Computed values

With PBEsol+SOC, we obtain for HfPd₂Co (space group P4/mmm) a net magnetic moment μ of 0.18 μ_B/atom.

With optPBE-vdW, we obtain for Zr₂Ti₂Ru₃N₇ (space group R3m) an average DOS within approximately ±0.4 eV of the Fermi level of 0.355 states/eV per atom.

With HSE06 hybrid DFT, we obtain for CaBi₂TiO₆ (space group R3) (under 4 GPa) a relative volume change of -4.735 %.

Calculations on C6H7NO3 (space group P21/m) with HSE03 yield a calculated band gap E_g of 4.06 eV.

Calculations on SrAg₂SiO₃Se (space group P1) with TASK yield a calculated band gap E_g of 2.15 eV.

Calculations on Sn₃S₃Se₂Te (space group P3m1) with HSE06+D3(BJ) yield a calculated band gap E_g of 0.00 eV.

Calculations on Pt₃Cu₅ (space group I4̄m2) with r2SCAN meta-GGA yield a mean atomic volume of 13.1 Å3/atom.

As measured, unstrained Ni2Mo3O8 (P63mc) has a = 5.757, c = 9.88 Å (300 K, powder diffraction). Calculations on Ni2Mo3O8 (space group P63mc) (+2% biaxial strain in the (0001) plane) with r2SCAN meta-GGA (remark: doubtful: this method may have relaxed the cell to another structure than the given one) yield an a-axis length of 5.870 angstrom, a c-axis lattice parameter of 9.916 angstrom, a density of 5.985 g/cm3, a mean nearest-neighbor separation of 1.971 angstrom, a shortest O nearest-neighbour distance of 1.867 angstrom and a d_max from O to its first coordination shell of 2.163 angstrom.